First-principles data

When AuAgIn₃Sn (#25) (at 4.5 GPa) is calculated with DFT-LDA, the theoretical bandgap energy is 0.00 eV.
We ran mBJ on CsCd₄As₃ (#123) and found that its theoretical bandgap energy is 0.93 eV.
When Mg₃ZnSi₄As₈ (#1) is calculated with HSE06 hybrid DFT, the theoretical bandgap energy is 1.91 eV.
Experimentally, Zn2GeO4 (R-3) has a band gap of 4.68 eV. We ran HSE06 hybrid DFT on zinc orthogermanate (Zn₂GeO₄) (#121) and found that its theoretical bandgap energy is 3.97 eV.
In the lab, RbCl (rocksalt, Fm-3m) shows a band gap of 8.2 eV (80 K, direct, Γ15(3/2)-Γ1 interband threshold, optical absorption). When rubidium chloride (RbCl) (#194) is calculated with GGA-PBEsol, the theoretical bandgap energy is 4.54 eV.
When Sn₂TeSe₆ (#12) is calculated with DFT-LDA, the theoretical bandgap energy is 0.00 eV.
We ran GGA-PBEsol on Nb6WZn (I4/mmm) and found that its theoretical bandgap energy is 0.00 eV.
When Y₃Fe₂Mg (#123) is calculated with HSE06 hybrid DFT (remark: doubtful: it relaxed to a cell whose proportions differ from the given one's by over 8%), the theoretical bandgap energy is 0.00 eV.
When cubic Mn₂FeGa is calculated with HSE06 hybrid DFT, the theoretical bandgap energy is 0.00 eV.
When MgZrAuAg (#216) is calculated with HISS+SOC, the theoretical bandgap energy is 0.00 eV.
We ran HSE06 hybrid DFT on NaLi₃Sr₂Se₄ (#8) and found that its theoretical bandgap energy is 3.85 eV.
When VGaF₆ (#148) (+1.5% biaxial strain in the (0001) plane) is calculated with TM, the theoretical bandgap energy is 1.06 eV.
In the lab, Ba3SiO (orthorhombic inverse perovskite, Pnma) at ambient pressure shows a band gap of 0.62 eV (ceramic, 300 K, diffuse reflectance). We ran HSE06 hybrid DFT on Ba₃SiO (#74) (at 1.5 GPa) and found that its theoretical bandgap energy is 0.33 eV.
When Al4P3Sb (R3m) is calculated with HSE12s+SOC, the theoretical bandgap energy is 0.39 eV.
We ran HSE06 hybrid DFT on KInSi₂O₆ (#15) and found that its theoretical bandgap energy is 5.48 eV.
We ran HSE06 hybrid DFT on LaCuRhGe₂ (#119) and found that its theoretical bandgap energy is 0.00 eV.